W4S5Se3 in #156; r²SCAN+D3(BJ); volume per atom: 18.9 Å3/atom
HfAgZn in P-6m2; PET-OMat-S (machine-learned potential); volume per atom: 17.8 Å3/atom
Nb3Rh in Pm-3n, +1% uniaxial strain along [110]; PET-OMat-S (machine-learned potential); volume per atom: 17.4 Å3/atom; vs experimental value: unstrained Nb3Rh (Pm-3n): volume 16.73 Å³/atom (diffraction)
In2Sb in P63/mmc; SevenNet-l3i5 (machine-learned potential); volume per atom: 28.2 Å3/atom
Ba2RuCuN in #123; vdW-DF-cx; volume per atom: 24.1 Å3/atom
TaMnCoAl in F-43m; PET-OMat-S+D3(BJ) (machine-learned potential); volume per atom: 12.7 Å3/atom
LaZnPO in P4/nmm; AM05; volume per atom: 17.6 Å3/atom
NiCoSe2 in #166; HSE06 hybrid DFT; volume per atom: 19.2 Å3/atom
Ni3Bi in #69; MACE-MPA-0 (machine-learned potential); volume per atom: 14.0 Å3/atom
PtRh2Zn in #65; vdW-DF2; volume per atom: 15.9 Å3/atom
Na2Ag2Cl3Br in #123; r²SCAN-L; volume per atom: 22.3 Å3/atom
NiCo2Ge2 in #156; r2SCAN meta-GGA; volume per atom: 12.6 Å3/atom
In2P3N5 in #119, external pressure of 2 GPa; DFT (PBEsol); volume per atom: 12.2 Å3/atom
BaSnZnSb2 in Cmc21, at 1 GPa; PET-OMAD-S (machine-learned potential); volume per atom: 29.0 Å3/atom
InSi3C3N in #6; PET-OMat-S (machine-learned potential); volume per atom: 11.6 Å3/atom
Y3Au3Ag3Al2Ga in Imm2, +2.4% uniaxial strain along [001]; DFT (PBEsol); volume per atom: 19.1 Å3/atom
Ti2Hf3WC3 in #156; SOGGA; volume per atom: 14.2 Å3/atom
MgNiP in #187; r2SCAN meta-GGA; volume per atom: 14.8 Å3/atom
Na2MgHgF6 in #146, uniaxial strain ∥ [1-100]: +1%; r2SCAN meta-GGA; volume per atom: 13.3 Å3/atom
InBY4Sb6 in #8; DFT (PBEsol); volume per atom: 31.5 Å3/atom
LuInV2O8 in #119; r²SCAN+rVV10; volume per atom: 12.4 Å3/atom
BiTaO4 in I41/a; HISS; volume per atom: 13.2 Å3/atom; vs experimental value: BiTaO4 (Pnna): volume 13.72 Å³/atom (diffraction)
I2Br in C2, +1% uniaxial strain along [010]; r²SCAN+D3(BJ); volume per atom: 40.7 Å3/atom
MgHgS2 in #141; PET-OMAD-S (machine-learned potential); volume per atom: 19.1 Å3/atom
In3AsSb2 in #119; HSE06 hybrid DFT; volume per atom: 32.8 Å3/atom
Ba2ScBiO6 in #148; TM; volume per atom: 14.8 Å3/atom
Mn3Pb in #99; r2SCAN meta-GGA; volume per atom: 17.9 Å3/atom
Zn6SeSTe4 in #23, under biaxial strain of -2.4% in the (010) plane; PET-OMat-S+D3(BJ) (machine-learned potential); volume per atom: 22.5 Å3/atom
MgLaSn2 in #123; optB88-vdW; volume per atom: 27.7 Å3/atom
KTlH2Cl4 in #97; DFT-LDA; volume per atom: 21.6 Å3/atom
MoSi in #129; PET-OMAD-S (machine-learned potential); volume per atom: 13.8 Å3/atom
AlGa3GeO8 in Cm; MACE-MPA-0+D3(BJ) (machine-learned potential); volume per atom: 10.7 Å3/atom